DFT results

When orthorhombic Ni₂AuGa (Cmmm) is calculated with PET-OMat-S (machine-learned potential), the atomic volume is 13.4 Å³/atom.

When trigonal HfZrTiS₆ (P3m1) (+0.75% uniaxial strain along [11-20]) is calculated with rVV10, the atomic volume is 21.9 Å³/atom.

Experiment gives Ga2O3 (C2/m) a volume of 10.44 Å³/atom (273 K, diffraction). We ran DFT (PBEsol) on Ga2O3 (Pbcn) and found that its atomic volume is 9.4 Å³/atom.

We ran r2SCAN meta-GGA on tetragonal LiScS₂ (I4₁/amd) and found that its atomic volume is 17.8 Å³/atom.

When tetragonal BaAu₂InSn (I4̄m2) is calculated with DFT (PBEsol), the atomic volume is 25.5 Å³/atom.

When CsZnTlF4 (I4mm) is calculated with r2SCAN meta-GGA, the atomic volume is 18.2 Å³/atom.

We ran DFT-LDA on tetragonal CoRhSi₄ (P4/mmm) and found that its atomic volume is 13.4 Å³/atom.

We ran DFT (PBEsol) on tetragonal RhCo₃Zn₄ (P4/mmm) and found that its atomic volume is 11.9 Å³/atom.

When Ga2SbTe4 (I4/m) is calculated with DFT (PBEsol), the atomic volume is 29.8 Å³/atom.

We ran HSEsol on orthorhombic Hf₂Sn (Cmmm) (-1% biaxial strain in the (100) plane) and found that its atomic volume is 20.9 Å³/atom.

In the lab, TiPd (Pm-3m) shows a volume of 16.08 Å³/atom (diffraction). We ran r2SCAN+rVV10 on B19 TiPd (Pmma) and found that its atomic volume is 15.3 Å³/atom.

We ran DFT (PBEsol) on tetragonal ZrVRu₂ (P4/mmm) and found that its atomic volume is 15.0 Å³/atom.